{"formula": "Bi5Sr3 (001)", "sg": "Fdd2", "xc": "r2SCAN", "remark": "perhaps lowered by a distortion", "surface formation energy [J/m^2]": 0.4}
{"formula": "BaBiO3", "sg": "Pm-3m", "xc": "r2SCAN", "average volume per atom [A^3/atom]": 17, "experiment": "BaBiO3 (C2/m): volume 16.35 Å³/atom (diffraction)"}
{"formula": "La6Ir2Pt", "sg": "P-31m", "case": "(2-1-12) surface", "xc": "r2SCAN", "surface formation energy [J/m^2]": 0.8}
{"formula": "Zn4Sr3Ge4", "sg": "Immm", "xc": "r2SCAN", "net magnetization [μ_B/atom]": 0.0}
{"formula": "Li2PtSb", "sg": "F-43m", "case": "temperature: 1300, phases: crystal", "xc": "r2SCAN+rVV10", "mean atomic volume of the crystalline phase from first-principles MD at 1300 K [A^3/atom]": 16.99}
{"formula": "Be2RhNi (100)", "sg": "Fm-3m", "case": "no spin", "xc": "r2SCAN", "surface formation energy [J/m^2]": 2.7}
{"formula": "Ba3SeO6", "sg": "C2/m", "xc": "r2SCAN+rVV10", "density [g/cm³]": 6.23, "decomposition energy (negative if stable) [meV/atom]": -18, "cohesive energy per atom [eV per atom]": 4.96}
{"formula": "wurtz-stannite MgCu2SiS4", "case": "face: (0 1 0), atoms: as cut", "xc": "a search for surface states (r2SCAN+rVV10)", "calculated combined extension of occupied and unoccupied surface states into the gap [eV]": 0.24, "calculated band gap narrowing due to occupied surface states [eV]": 0.00, "calculated energy depth to which empty surface states extend into the bandgap [eV]": 0.23}
{"formula": "ordered Zr0.25Ti0.75N (01-15)", "sg": "R-3m", "xc": "r2SCAN", "surface formation energy [J/m^2]": 1.8}
{"formula": "Lu2Pb2O7", "sg": "Fd-3m", "xc": "r2SCAN", "average volume per atom [A^3/atom]": 13}
{"formula": "AlFe6Ge", "sg": "P4/mmm", "case": "transition: Curie", "xc": "r2SCAN linear response, Monte Carlo", "TC from linear-response Jij [K]": 1289}
{"formula": "Ir3Co (111)", "sg": "Pm-3m", "case": "slab: large", "xc": "RPBE", "RPBE-calculated hydrogen adsorption energy ΔE_H* [eV]": -0.34, "RPBE-calculated sulfur adsorption energy ΔE_S* [eV]": -2.114, "RPBE adsorption energy difference E_ads(H) − E_ads(S) [eV]": 1.77}
{"formula": "Ga8Te12S3", "sg": "C2/c", "xc": "r2SCAN+rVV10", "bulk modulus K [GPa]": 30}
{"formula": "Pd6S", "sg": "P4/mmm", "xc": "r2SCAN", "density [g/cm³]": 10.47, "decomposition energy (negative if stable) [meV/atom]": 49, "cohesive energy per atom [eV per atom]": 4.04, "DOS(EF) [per eV per atom]": 0.65}
{"formula": "CuGa2AsS2", "sg": "I-4m2", "xc": "HSE06", "p-type Fermi surface complexity factor calculated with the HSE06 hybrid functional": 1.2, "mh* in the lightest direction (HSE06) [m₀]": 0.62, "HSE06 hole effective mass along the heaviest direction [m₀]": 0.78, "min[E_VB1(k) − E_VB2(k)] for the top two valence bands near the VBM (HSE06) [eV]": 0.03, "assured hole Fermi surface complexity factor (HSE06)": 1.2, "assured valence-band density of states effective mass at the HSE06 level [m₀]": 0.77}
{"formula": "eta-Ta2N3", "sg": "Pnma", "case": "B as a dilute alloying solute", "xc": "r2SCAN", "enthalpy of solution of B substituting for N [eV]": 1.95, "N-site substitutional solution enthalpy of B at solute saturation [eV]": 3.69, "change in supercell volume on replacing one nitrogen atom with boron [Å3]": 6.2}
{"formula": "MnAl2", "sg": "Immm", "case": "(100) surface", "xc": "r2SCAN", "meta-GGA (r2SCAN) adsorption energy for *H [eV]": -0.083, "CO adsorption energy (r2SCAN) [eV]": -0.70, "difference in adsorption energy (H minus CO) at the r2SCAN level [eV]": 0.62}
{"formula": "IrTi3O", "sg": "I4/mcm", "xc": "r2SCAN", "average surface energy of the equilibrium crystal shape [J/m^2]": 2.10, "flatness of the Wulff construction": 1, "crystal elongation from the Wulff construction": 1.09, "equilibrium crystal shape (ECS) sphericity Ψ": 0.98, "formation energy ΔEf for a 5 nm crystallite [eV per atom]": -1.378}
{"formula": "ordered Cd0.8Zn0.2Te", "sg": "R3m", "case": "neutral Cd-site vacancy, Cd-rich", "xc": "r2SCAN", "formation enthalpy [eV]": 2.7}
{"formula": "Ga4TeSe3", "sg": "Cm", "xc": "HSE06", "calculated Eg^dir [eV]": 1.76, "calculated band gap in the presence of spin-orbit coupling [eV]": 1.70}
{"formula": "Ni3Cu3Li4Te2O16", "sg": "C2", "xc": "r2SCAN", "calculated Eg^dir [eV]": 0.26}
{"formula": "MoRh7Se36Cl24", "sg": "P1", "xc": "r2SCAN+rVV10", "bulk modulus K [GPa]": 17}
{"formula": "Cu2Sc", "sg": "I4/mmm", "xc": "PBEsol", "shear modulus μ [GPa]": 48, "E [GPa]": 126}
{"formula": "K2NiF4-type ZrSr2O4 (100)", "xc": "r2SCAN", "surface formation energy [J/m^2]": 1.0}